Calculated properties

formula  space group  functional  average volume per atom [Å³ per atom]  measured
Ni2V2O7  P21/c  r2SCAN+U  11.4  volume 11.33 Å³/atom (diffraction)
CaTiC  P4/nmm  DFT (r2SCAN)  20.9  -